DFT results

Task: estimate the HSE06@PBE result for a 2D form of Sb2Se2Te [R3m] (2-layer-thick film) (remark: doubtful).
Answer: EA 4.05 eV

Task: estimate the r²SCAN+rVV10 result for a 2D form of 2H-WSSe (layer number N = 1) (remark: doubtful).
Answer: EA 3.46 eV

Task: estimate the PBE0@PBE result for the (100) surface of GeSiO4 [P-421m] (6.5 Å film).
Answer: EA 4.59 eV

Q: What does HSE06@PBE give for the (100) surface of ZrO2 [Pca21] (5.3 Å film) (remark: doubtful: the cells may differ in a second way, such as a distortion that only some of them made, so their differences needn't come from the stated change)?
A: The EA is 2.89 eV.
As measured, ZrO2 (phase not stated) has an electron affinity of 2.4 eV.

Q: What does DFT-PBEsol give for the (11-20) surface of Cd2SSe [P3m1] (6.3 Å film)?
A: The EA is 4.06 eV.

Q: What does DFT-HSE06 give for the (100) surface plane of ordered MgS0.8Te0.2 [I-4m2] (film thickness 4.1 Å)?
A: The EA is 2.93 eV.

Task: estimate the PBE0@PBE result for the (100) surface of MgZn2SeTe2 [Imm2] (8.5 Å film).
Answer: EA 2.80 eV

Q: What does DFT-PBE give for the (001) surface plane of InAs [Pa-3] (film thickness 3.8 Å)?
A: The EA is 3.61 eV.
Measurements on InAs (zincblende, F-43m) find an electron affinity of 4.9 eV (298 K).

Q: What does PBEsol+D3(BJ) give for a 2D form of 1T-SnSe2 [P-3m1] (layer number N = 1)?
A: The EA is 5.28 eV.
As measured, SnSe2 (P-3m1) has an electron affinity of 5.18 eV (n-type).

Q: What does SCAN give for the (110) surface of zinc-blende CdS [F-43m] (18.8 Å film)?
A: The EA is 4.62 eV.
Measurements on CdS (P63mc) find an electron affinity of 4.5 eV (n-type).

Q: What does DFT (LDA) give for a 2D form of Ga4N3Cl3 [Cm] (layer number N = 1) (remark: doubtful)?
A: The EA is 4.91 eV.

Task: estimate the DFT-PBE result for the (11-20) surface of Sr2H3I [P-3m1] (6.4 Å film).
Answer: EA 1.27 eV

Task: estimate the DFT-PBE result for the (010) surface plane of Bi3SbSeTe5 [Cm] (film thickness 4.3 Å).
Answer: EA 3.50 eV

Task: estimate the DFT-PBE result for a 2D form of HfZrTiSe6.
Answer: EA 5.23 eV

Task: estimate the HSE06@PBE result for the (010) surface of Ga2AlAs3 [Imm2] (6.1 Å film).
Answer: EA 4.66 eV

Task: estimate the DFT-r2SCAN result for Sn replacing Sb (site 2 of 2) in a sheet of BiSb3O4Br4 (1 out of 6) (remark: doubtful).
Answer: EA 5.68 eV

Q: What does PBE+D3(BJ) give for the (010) surface plane of AuCuIn2O4 [C2/m] (film thickness 6.6 Å)?
A: The EA is 4.52 eV.

Task: estimate the DFT-PBE result for the (11-20) surface plane of GeSiCSn [P3m1] (film thickness 7.5 Å).
Answer: EA 4.40 eV

Q: What does DFT-PBEsol give for the (100) surface plane of ordered Al0.2Sc0.8N [I4/m] (film thickness 3.5 Å)?
A: The EA is 2.43 eV.

Q: What does DFT-HSE06 give for the (11-20) surface plane of CdHgSSe [P3m1] (film thickness 4.2 Å)?
A: The EA is 3.47 eV.

Q: What does DFT-PBE give for the (11-20) surface plane of In2AlP2As [P3m1] (film thickness 8.3 Å)?
A: The EA is 3.90 eV.

Q: What does DFT-PBEsol give for the (11-20) surface of GeS [R3m] (16.9 Å film)?
A: The EA is 4.10 eV.
When GeS (Pnma) is measured, the electron affinity is 4.11 eV (photoemission ionisation energy minus band gap).

Task: estimate the DFT-PBEsol result for the (11-20) surface plane of ordered MgS0.75Te0.25 [P3m1] (film thickness 6.2 Å).
Answer: EA 3.09 eV

Q: What does r²SCAN+rVV10 give for the (110) surface plane of B1 MgO (film thickness 9.0 Å)?
A: The EA is 2.40 eV.
In experiments on MgO (Fm-3m), the electron affinity is 0.85 eV.

Q: What does HSEsol give for the (11-20) surface of NaBeAs [P63/mmc] (3.8 Å film)?
A: The EA is 2.33 eV.

Task: estimate the DFT-PBEsol result for the (11-20) surface plane of Cu2GaInO4 [P-3m1] (film thickness 6.3 Å).
Answer: EA 4.37 eV

Q: What does DFT (LDA) give for the (100) surface plane of ordered Zr0.5Ti0.5O2 [I-4m2] (film thickness 5.9 Å)?
A: The EA is 4.57 eV.

Q: What does PBEsol+D3(BJ) give for the (11-20) surface plane of Cs2HF [R-3m] (film thickness 4.4 Å)?
A: The EA is 0.63 eV.

Q: What does HSE06@PBE give for the (010) surface plane of Li2ZnGeO4 [C2/m] (film thickness 4.4 Å)?
A: The EA is 3.45 eV.

Q: What does DFT-PBEsol give for the (100) surface plane of NaGeNO [Pca2_1] (film thickness 8.4 Å)?
A: The EA is 3.28 eV.

Task: estimate the r²SCAN+SOC result for the (0001) surface of hexagonal diamond Sn [P63/mmc] (3.8 Å film, hydrogen-capped).
Answer: EA 4.10 eV

Q: What does HSE06@PBE give for a 2D form of H4CdZnO4 [P2/m] (layer number N = 1)?
A: The EA is 1.56 eV.